{"formula": "TiCl2", "sg": "R-3m", "case": "no spin", "xc": "HSE06+D3", "calculated band gap [eV]": 1.28}
{"formula": "TiVRe2", "sg": "Fm-3m", "xc": "r²SCAN+rVV10", "calculated band gap [eV]": 0.00}
{"formula": "Cu1 O1 P1 Th1", "sg": "No. 129", "xc": "HSE", "calculated band gap [eV]": 0.00}
{"formula": "Bi2 F1 O4 Y1", "sg": "No. 166", "xc": "HSE06+D3", "calculated band gap [eV]": 4.29}
{"formula": "CrVO4-type indium phosphate", "expt.": "band gap 4.5 eV (orthorhombic)", "xc": "HSE", "calculated band gap [eV]": 4.46}
{"formula": "CsPbBr3", "sg": "R-3", "xc": "HSE", "calculated band gap [eV]": 4.26}
{"formula": "TlGePS", "sg": "Pmn21", "xc": "HSE", "calculated band gap [eV]": 1.14}
{"formula": "B4 Hg1 Ni4", "sg": "No. 59", "xc": "r²SCAN", "calculated band gap [eV]": 0.00}
{"formula": "indium hydroxide", "sg": "No. 161", "expt.": "In(OH)3 (cubic, Im-3): band gap 4.99 eV (powder, UV-vis diffuse reflectance)", "xc": "HSE", "calculated band gap [eV]": 4.65}
{"formula": "H2 N6 Th5", "sg": "No. 166", "xc": "HSE", "calculated band gap [eV]": 2.68}
{"formula": "Pb2SnO6", "sg": "P-31m", "xc": "HSE", "calculated band gap [eV]": 1.87}
{"formula": "alpha-lithium aluminate", "sg": "No. 166", "xc": "HSE", "calculated band gap [eV]": 8.45}
{"formula": "La2 Pb1 Rh2", "sg": "No. 127", "xc": "r²SCAN", "calculated band gap [eV]": 0.00}
{"formula": "Ca3 Mg2 Sb2 Te2", "sg": "No. 166", "xc": "HSE", "calculated band gap [eV]": 1.77}
{"formula": "Mg2 O3 Zn1", "sg": "No. 164", "xc": "HSE", "calculated band gap [eV]": 4.97}
{"formula": "Cu2 Hf1 Si2", "sg": "No. 139", "xc": "r²SCAN", "calculated band gap [eV]": 0.00}
{"formula": "Ba3MgAl8", "sg": "R-3m", "xc": "r²SCAN", "calculated band gap [eV]": 0.00}
{"formula": "Na2CdS2", "sg": "P-4m2", "case": "start: r²SCAN", "xc": "GW (G0W0 from r²SCAN)", "calculated band gap [eV]": 3.03}
{"formula": "Al8 Cr4 Th1", "sg": "No. 139", "xc": "DFT-LDA", "calculated band gap [eV]": 0.00}
{"formula": "ordered Sr₀.₂₅Ca₀.₇₅O", "sg": "No. 221", "xc": "GW (G0W0 from r²SCAN)", "calculated band gap [eV]": 6.10}
{"formula": "CsInF4", "sg": "Cmcm", "xc": "r²SCAN", "calculated band gap [eV]": 5.48}
{"formula": "Cl1 N1 O6", "sg": "No. 15", "xc": "HSE", "calculated band gap [eV]": 3.75}
{"formula": "AgMg2InTe4", "sg": "P21/m", "xc": "HSE", "calculated band gap [eV]": 1.01}
{"formula": "Re2 Si2 Ta1", "sg": "No. 139", "xc": "r²SCAN", "calculated band gap [eV]": 0.00}